SnWO5 (I4mm)
functional: PBEsol
remark: doubtful
hole conductivity effective mass (directional harmonic mean): 1.506 m₀

Ti4NbN5 (R-3m), ε_[0001] = -1.5%, uniaxial
functional: GFN1-xTB (tight binding)
mean atomic volume: 8.5 Å^3/atom

IGZO (R3m)
functional: r2SCAN+rVV10
remark: doubtful: it includes the strain energy of another functional's geometry
formation enthalpy: -1.96 eV atom⁻¹

C54 titanium digermanide, shear strain of +5.4% between the [010] and [001] directions
functional: PBE
average DOS within approximately ±0.2 eV of the Fermi level: 0.359 states/eV per atom

ordered YTa0.5Nb0.5O4 (C2)
functional: MACE-MPA-0 (machine-learned potential)
formation enthalpy: -3.35 eV atom⁻¹

OsTcO6 (P4/mmm), at 16 GPa
functional: PBEsol
a: 5.167 Å
c: 3.648 Å
volumetric mass density: 6.551 g/cm^3
mean nearest-neighbour (NN) spacing: 1.824 Å
d_min(Os–first shell): 1.824 Å
volumetric strain: -5.609 %

In3AuSn (Cm), biaxially strained by -1.2% in the (001) plane
functional: PBEsol
average DOS within approximately ±0.2 eV of the Fermi level: 0.363 states/eV per atom
average in-plane stress (σxx + σyy)/2 (tensile > 0): -0.752 GPa

FeAsS (P21/c), +6.75% shear strain between [100] and [010]
functional: WC
total energy per atom referenced to zero strain: 27.90 meV atom⁻¹
shear stress τ: 9.264 GPa

ordered Hf0.25Zr0.5Ti0.25O2 (P-4m2)
functional: MACE-MPA-0 (machine-learned potential)
formation enthalpy: -3.39 eV atom⁻¹

wurtzite magnesium telluride
functional: PBE
Voigt–Reuss–Hill shear modulus: 12.08 GPa
E_Hill: 32.42 GPa
elastic stiffness constant C11: 51.43 GPa
elastic stiffness constant C12: 27.98 GPa
elastic stiffness constant C13: 23.19 GPa

magnesium hafnate (R3c)
functional: PBEsol
remark: without LO-TO splitting
top zone-centre optical mode: 760 cm⁻¹

K4CoSb2 (C222_1)
functional: PBE
formation enthalpy: -0.18 eV atom⁻¹

ordered AlAs0.5Sb0.5 (P3m1)
functional: PBEsol
Voigt–Reuss–Hill shear modulus: 31.88 GPa
E_Hill: 81.37 GPa
elastic stiffness constant C11: 106.7 GPa
elastic stiffness constant C12: 41.27 GPa
elastic stiffness constant C13: 30.94 GPa

ordered AlP0.5As0.5 (R-3m)
functional: revPBE+D3(BJ)
remark: without LO-TO splitting
top zone-centre optical mode: 353 cm⁻¹

ordered Sn0.5Ge0.5O2 (I-4m2), ε_[001] = +2.4%, uniaxial
functional: PBEsol
calculated bandgap: 0.78 eV

Al3P2As (Cm)
functional: MACE-MPA-0 (machine-learned potential)
formation enthalpy: -0.58 eV atom⁻¹

Pt6PbSb (P4/mmm)
functional: PBE
calculated bandgap: 0.00 eV

NbWO4 (I-4m2)
functional: PBE
a: 4.002 Å
c: 8.561 Å
volumetric mass density: 8.253 g/cm^3
mean nearest-neighbour (NN) spacing: 2.001 Å

ordered Ga0.5Al0.5N (Pmn2_1), biaxially strained by +0.8% in the (001) plane
functional: PBE
mean atomic volume: 11.3 Å^3/atom

CaNi2Cd3 (Cmcm)
functional: PBE
a: 9.496 Å
b: 8.912 Å
c: 5.572 Å

Ta3W3N4 (P4mm)
functional: MACE-MPA-0 (machine-learned potential)
minimum optical phonon frequency ω_min at the Γ point (imaginary modes negative): 46.54 cm⁻¹

niobium phosphide (P-6m2), biaxially strained by +1.5% in the (0001) plane
functional: PBEsol
strain perpendicular to the (0001) plane: -1.121 %

rubidium hydroxide (Cmcm)
functional: r2SCAN
hole conductivity effective mass (directional harmonic mean): 2.028 m₀

ordered Ga0.5Al0.5P0.5As0.5 (R3m)
functional: HSE06@PBE
calculated bandgap: 2.01 eV

AlAg (Pm-3m)
functional: LDA+SOC
average DOS within approximately ±0.2 eV of the Fermi level: 0.455 states/eV per atom
average vF: 8.735 10⁵ m/s

Fe2CoPt (Cmcm), +3% shear strain between [010] and [100]
functional: PBEsol
mean nearest-neighbour (NN) spacing: 2.420 Å
d_min(Pt–first shell): 2.505 Å
longest Pt bond length in the first coordination shell: 2.932 Å

AlB2-type hafnium diboride, (0001) in-plane biaxial strain of +2.4%, no out-of-plane cell relaxation
functional: LDA
minimum optical phonon frequency ω_min at the Γ point (imaginary modes negative): 439.6 cm⁻¹

tin monoselenide, two-dimensional structure, under an in-plane biaxial strain of +2.4%
functional: LDA
EA: 3.87 eV

Na3Gd3IrAs4 (P6_3mc)
functional: PBE+U
formation enthalpy: -0.76 eV atom⁻¹

zinc telluride (P6_222)
functional: BLYP+D3(BJ)
elastic Debye temperature θD: 256.0 K
observed: ZnTe (F-43m): Debye temperature = 225 K (from low-temperature elastic constants, on a single crystal)

Zn5SSe3Te (Imm2), +1.6% biaxial strain in the (001) plane
functional: HSEsol
calculated bandgap: 1.87 eV

gallium selenide, two-dimensional structure, under an in-plane biaxial strain of +1%
functional: PET-OMat-S (machine-learned potential)
total energy per atom referenced to zero strain: 1.635 meV atom⁻¹
mean in-plane 2D stress (positive = tensile): 0.811 N/m